Simulation summary

Co2CaAs2 [I4/mmm] / PET-OMat-S (machine-learned potential) / volume 17 Å³/atom
Mo2CrTi3N6 [P-6], biaxial ε∥ = -1.5%, (0001) plane / PBEsol / volume 10 Å³/atom
YLuTa2O8 [P2] / MACE-MPA-0 (machine-learned potential) / volume 13 Å³/atom
TaSrNO2 [Pmc2_1] / PET-MAD-S 1.6 (machine-learned potential) / volume 13 Å³/atom
Pb3SnTi2O9 [P4/mmm] / PBEsol / volume 13 Å³/atom
Sb5Al3P4As4 [P1] / PBEsol / volume 24 Å³/atom
tetragonal TiPbO3 [P4mm] / PET-OMat-S (machine-learned potential) / volume 14 Å³/atom; vs measured: volume = 12.62 Å³/atom (298 K, diffraction)
Pt4Pd [C2/m], -0.5% biaxial strain in the (001) plane / MACE-MPA-0 (machine-learned potential) / volume 16 Å³/atom
SnCSi2O8 [C2], biaxial ε∥ = -2.25%, (001) plane / PBE / volume 12 Å³/atom
GaIn2PSb2 [I-4m2], -1% strain applied along the [001] axis / revTPSS / volume 30 Å³/atom
MgCl2 [Pnnm] / r2SCAN / volume 22 Å³/atom; vs measured: MgCl2 (P-3m1): volume = 22.68 Å³/atom (diffraction)
NiPS3 [C2/m], biaxial ε∥ = -0.5%, (001) plane / PBE+D3(BJ) / volume 18 Å³/atom
WO3 [P4/nmm] / PBEsol / volume 14 Å³/atom; vs measured: volume = 13.83 Å³/atom (diffraction)
ZrSnO3 [R3m], biaxial ε∥ = +1%, (0001) plane / r2SCAN / volume 15 Å³/atom
ordered NbTi3Si3.5Ge0.5 [Pmmm] / r2SCAN / volume 15 Å³/atom
Bi2SeTe2 [R-3m] / LDA / volume 31 Å³/atom
As2Se3 [C2/m] / PET-OMAD-S+D3(BJ) (machine-learned potential) / volume 21 Å³/atom; vs measured: volume = 23.13 Å³/atom (diffraction)
In2MoCsF6 [Fm-3m] / PBE / volume 23 Å³/atom
Na2LiS3 [Amm2], -2% biaxial strain in the (001) plane / SevenNet-l3i5 (machine-learned potential) / volume 21 Å³/atom
Na2TaNbO6 [R3] / r2SCAN / volume 12 Å³/atom
Ag3Li2 [I4/mmm], biaxial ε∥ = +1.6%, (001) plane / PBEsol / volume 16 Å³/atom
Mo3P [I-42m], -2.25% strain applied along the [001] axis / PBEsol / volume 14 Å³/atom; vs measured: unstrained Mo3P (I-42m): volume = 14.46 Å³/atom (173 K, diffraction)
ZrAl2CaO6 [R32] / MACE-MPA-0+D3(BJ) (machine-learned potential) / volume 10 Å³/atom
ordered In0.5Ga0.5P0.5Sb0.5 [Pm] / PBEsol+D3 / volume 27 Å³/atom